| formula | space group | case | method | remark | result | expt. |
|---|---|---|---|---|---|---|
| tetragonal ThScIn2Sn4 | P4/mmm | without spin polarization | r2SCAN+rVV10 | - | energy of formation -0.41 eV per atom | - |
| cubic MgSc2O4 | Fd-3m | - | DD-r2SCANH | - | excess of the least direct gap over the band gap by DD-r2SCANH 0.00 eV | - |
| La2B3N3 | P-62m | - | r2SCAN | - | energy of formation -0.84 eV per atom | - |
| orthorhombic thallium fluoride | Imm2 | - | HSE06 | - | theoretical band gap 3.43 eV | - |
| PTeBr9 | Ima2 | - | an independent-particle absorption spectrum (r2SCAN+D4, shifted to HSE06's gap) | - | electronic permittivity by independent particles 5.17; long-wave birefringence by independent particles 0.123; long-wave refractive index by independent particles 2.27; theoretical height of the onset of absorption above the band gap 0.21 eV | - |
| hexagonal NaBaScH6 | P-6 | - | r2SCAN+rVV10 | - | energy of formation -0.50 eV per atom | - |
| Mo2ReTc | Ama2 | - | r2SCAN | - | energy of formation 0.04 eV per atom | - |
| orthorhombic NaLiZnSe2 | Amm2 | - | r2SCAN | - | theoretical band gap 2.23 eV | - |
| tetragonal LaIrSi3 | I4mm | - | r2SCAN | - | energy of formation -0.89 eV per atom | - |
| mitrofanovite Pt3Te4 | - | - | vdW-DF-cx | - | volume 23.3 Å³ per atom | volume = 23.21 Å³/atom (diffraction) |
| tetragonal Li2MgSiS4 | I-42m | - | time-dependent r2SCAN | - | main peak of electron energy loss by TDDFT 18.1 eV | - |
| Ca2HgN | R-3m | - | r2SCAN+rVV10 | - | volume 21.7 Å³ per atom | - |
| monoclinic Rb2Hg3Sn2F12 | C2/m | - | r2SCAN+rVV10 | - | volume 17.1 Å³ per atom | - |
| B2 YIr | Pm-3m | - | r2SCAN | the magnetic order is undecided | largest atomic moment 0.23 μB; size of the spin polarisation at Fermi level 0.0 % | - |
| orthorhombic K2SnO2 | Pbcn | - | r2SCAN+rVV10 | - | energy of formation -1.58 eV per atom | - |
| hexagonal CsSn3 | P6_3/mmc | - | r2SCAN | - | energy of formation -0.18 eV per atom | - |
| tetragonal Lu2ZrSb2 | P4/nmm | - | r2SCAN+rVV10 | - | spin polarisation of the current, negative for the minority spin 0.0 %; root-mean-square Fermi velocity 4.08 10⁵ m/s; lowest plasma frequency of any direction 0.70 eV; resistivity times mean free path 29.9 10⁻¹⁶ Ω m²; resistivity times mean free path, along the best axis 20.5 10⁻¹⁶ Ω m²; resistivity times mean free path, along the worst axis 377.8 10⁻¹⁶ Ω m² | - |
| rhombohedral Cs4MgI3Br3 | R3c | - | r2SCAN | - | energy of formation -1.80 eV per atom | - |
| Na2NiSe2 | Cmc21 | - | HSE06 | - | theoretical band gap 1.93 eV | - |
| orthorhombic Rb2Te3 | Pnma | - | r2SCAN, of the electrons alone, at long wavelengths | - | birefringence 1.385; refractive index 2.764 | - |
| InBr | Cmcm | - | r2SCAN | - | density 4.97 g/cm³; energy above competing phases -25 meV/atom; cohesive energy 2.63 eV/atom | density = 4.96 g/cm³ (orthorhombic) |
| orthorhombic Cs2AgClF8 | Immm | - | r2SCAN | - | electronic permittivity by r2SCAN 2.58 | - |
| monoclinic CaTaVO6 | Cm | - | r2SCAN+rVV10 | - | energy of formation -3.05 eV per atom | - |
| rhombohedral La4As3Te | R-3m | - | r2SCAN | - | spin polarisation of the current, negative for the minority spin 0.0 % | - |